First-principles data

DFT (PBEsol) gives BaCaSi4 in C2221 a maximum first-shell Ba–neighbour separation r_max of 4.024 Å. DFT (LDA) predicts that YSc2In2N5 in Imm2 has a CBM effective mass of 0.26 m_0. GFN1-xTB (tight binding) gives ordered GaAs0.8Sb0.2 in Cm a ΘD (elastic) of 265.0 K. DFT (PBEsol) gives CdZnSn2O6 in R3 (on the lattice of CdZnGe2O6) a hole conductivity effective mass (directional harmonic mean) of 1.609 m_0. DFT (PBE) predicts that a sheet of BiInSe3 (+0.8% biaxial strain in its plane) has an energy difference ΔE with respect to the unstrained lattice of 0.994 meV per atom and an average in-plane stress (tensile positive) of 0.676 N/m. DFT (PBE) gives a sheet of GeS (+2.4% biaxial strain in its plane) (remark: doubtful: it relaxed to a cell whose proportions differ from the given one's by over 8%) a VBM depth below vacuum of 5.2 eV. HSE06@PBE predicts that a sheet of SnSSe (remark: doubtful) has a VBM depth below vacuum of 6.9 eV. PET-OMat-S (machine-learned potential) predicts that Pd7Se2 in P2_1/c (-1.2% biaxial strain in the (010) plane) has an average volume per atom of 16 Å^3/atom. Experimentally, unstrained Pd7Se2 (P21/c) has a volume of 15.46 Å³/atom (diffraction). DFT (PBE) gives a sheet of HfZrSe4 (+2% biaxial strain in its plane) a VBM depth below vacuum of 5.8 eV. WC gives Sr2RuTaO6 in P4/mmm (+1.6% biaxial strain in the (001) plane) a N(E) within ~0.2 eV of EF of 0.294 states/eV per atom, a spin polarisation in the vicinity of the Fermi level of -32.66 % and a largest single-site spin moment (m_max) of 0.766 μB. vdW-DF-cx gives TiMoS2Se2 in P3m1 (-1% uniaxial strain along [1-100]) (remark: doubtful) a N(E) within ~0.2 eV of EF of 0.213 states/eV per atom. GFN1-xTB (tight binding) predicts that ZrGeSi4N8 in R3m (remark: without LO-TO splitting) has a highest-frequency Γ mode without LO–TO splitting of 743 cm-1. DFT (PBEsol) predicts that CoFePt2Ni4 in Pmmm (remark: doubtful: it includes the strain energy of another functional's geometry) has a formation enthalpy of -0.1 eV per atom. PET-OMat-S (machine-learned potential) predicts that Ga2NP in P3m1 has a formation enthalpy of -0.2 eV per atom. PET-OMAD-S (machine-learned potential) gives Pb3Ge7 in R3m (remark: without LO-TO splitting) a highest-frequency Γ mode without LO–TO splitting of 248 cm-1. DFT (LDA) predicts that Sc3AlN4 in Cmmm (+2% uniaxial strain along [001], other dimensions held) (remark: doubtful) has a lowest ω_opt(Γ) (< 0 if imaginary) of 149.5 cm-1. LDA+U predicts that MnCl2 in P-3m1 (remark: not the ground state) has a largest single-site spin moment (m_max) of 4.561 μB. optB86b-vdW gives Na3InF6 in Fm-3m (at 20 GPa) a calculated bandgap energy of 5.5 eV. PBE+D3(BJ) gives SrPbSiGeO6 in Pmmm (+3% biaxial strain in the (001) plane, other dimensions held) an energy difference ΔE with respect to the unstrained lattice of 25.32 meV per atom and an average in-plane normal stress (+ tensile, − compressive) of 11.47 GPa. PBE+D3(BJ) predicts that ordered AlTe0.5Se0.5 in R3m (remark: doubtful) has a total (electronic + ionic) dielectric constant of 10. DFT (PBEsol) predicts that CsBrF6 in R-3 (-0.75% uniaxial strain along [0001]) has an average transverse strain of 0.278 %. DFT (LDA) predicts that cubic BaTiO3 in Pm-3m (-2% biaxial strain in the (001) plane) has a calculated bandgap energy of 1.7 eV. Experiment gives unstrained BaTiO3 (Pm-3m) a band gap of 3.41 eV (thermal gap from high-temperature equilibrium conductivity (above 600 C), conductivity minimum vs PO2). optB88-vdW predicts that Pt2Ni2GeSi3 in Pm (remark: doubtful: it includes the strain energy of another functional's geometry) has a formation enthalpy of -0.4 eV per atom. DFT (PBEsol) gives ordered Zr0.5Ti0.5O2 in Pc (+0.75% uniaxial strain along [100]) a maximum first-shell Ti–neighbour separation r_max of 2.069 Å and an average transverse strain of -0.235 %.